1. Ta2WGe6 (C222), (001) surface, 20.1 Å film: HSE computed band gap Eg 0.00 eV
2. Ni2AuCuN (nickel gold copper nitride) (P4/mmm, tetragonal): PBEsol+SOC computed band gap Eg 0.00 eV
3. VRb2F2Cl4 (C2/m, monoclinic): HSE computed band gap Eg 3.13 eV
4. NiPd3Au2Zn2 intermetallic (Fmmm, orthorhombic): r²SCAN computed band gap Eg 0.00 eV
5. CuSe2Cl (P21/c, monoclinic): PBEsol+D3 computed band gap Eg 0.63 eV [experimental value: band gap = 1.45 eV]
6. Ba4Mg3Ag intermetallic (P4/mmm, tetragonal), (110) slab, 11.9 Å film: HSE computed band gap Eg 0.00 eV
7. Ba3Ti2O7 (barium titanium oxide) (I4/mmm, tetragonal): GGA-PBEsol computed band gap Eg 1.90 eV
8. ScPd4Au5 intermetallic (P-1, triclinic), (001) slab, 18.2 Å film: HSE computed band gap Eg 0.00 eV
9. beta-SrHN (010), 3.9 Å film: HSE12 computed band gap Eg 2.51 eV
10. GeSi2 (101) (I41/amd, tetragonal), 15.2 Å film, hydrogen-capped: HSE computed band gap Eg 1.44 eV
11. MgY2Te4 (C2/m), (010) surface, 8.5 Å film: GGA-PBEsol computed band gap Eg 1.64 eV
12. La3Bi2S (P-3m1), (11-20) surface, 6.7 Å film: HISS computed band gap Eg 0.00 eV
13. Y3NiTe (yttrium nickel telluride) (P21/m, monoclinic): HSE computed band gap Eg 0.00 eV
14. Ca4AgAu2Bi intermetallic (R-3m, rhombohedral): HSE computed band gap Eg 0.00 eV
15. CdZnO2 (Cmc21): HSEsol computed band gap Eg 1.24 eV
16. Sb2Se2S (C2/m, monoclinic): LDA (remark: doubtful: the k-points may have missed a band edge, or a crossing of bands) computed band gap Eg 0.42 eV [experimental value: Sb2Se2S (alloy, Pnma): band gap = 1.25 eV (nanostructure, optical absorption)]
17. La2Pd6Al (R-3m), (0001) surface, 11.6 Å film: HSE computed band gap Eg 0.00 eV
18. Fe2PtNi (I-4m2): HSEsol computed band gap Eg 0.00 eV
19. Sc2InN3 (scandium indium nitride) (P4/nmm, tetragonal): HSE computed band gap Eg 1.28 eV
20. LaCuS2 (lanthanum copper sulfide) (P3m1, trigonal), (11-20) slab, 10.1 Å film: HSE12 computed band gap Eg 2.80 eV
21. LaAu3As2 (P-1), (100) surface, 8.4 Å film: HSE computed band gap Eg 0.00 eV
22. ScInSe2 (scandium indium selenide) (R3m, rhombohedral): LDA computed band gap Eg 0.00 eV
23. SnTa4C2P, (11-20)-oriented slab, about 8 Å thick (on the ordered crystal's own axes): r²SCAN computed band gap Eg 0.00 eV
24. GaAgP2S6 (C2, monoclinic), 2D form, 1 layer: HSE06+D3 computed band gap Eg 2.51 eV